DFT results

SiC$_3$ (space group Imm2, #44) (uniaxially strained by +2% along [100]) was studied in GFN1-xTB (tight binding), where its cell volume per atom equals 8.5 Å³/atom.
Within LDA, CdSn$_5$O$_6$ (space group Pmm2, #25) (under biaxial strain of -4.5% in the (001) plane) is found to have a cell volume per atom of 15.5 Å³/atom.
rock-salt lead sulfide (under biaxial strain of +1% in the (001) plane) was studied in PET-OMat-S (machine-learned potential), where its cell volume per atom equals 27.5 Å³/atom. As measured, unstrained PbS (Fm-3m) has a volume of 25.86 Å³/atom (120 K, diffraction).
PtNiSi2 (space group Pmn21) was studied in PBEsol, where its cell volume per atom equals 13.4 Å³/atom.
Within PBEsol, HfTi2VO8 (space group Pmmm) is found to have a cell volume per atom of 10.7 Å³/atom.
TiSi$_2$O$_6$ (space group C2, #5) (uniaxially strained by -1.2% along [010]) was studied in PBE, where its cell volume per atom equals 15.2 Å³/atom.
Within PBE, Ti4VCN4 (space group R3m) is found to have a cell volume per atom of 9.5 Å³/atom.
Within PBEsol, Ti4Si3Ge (space group Cmmm) is found to have a cell volume per atom of 14.6 Å³/atom.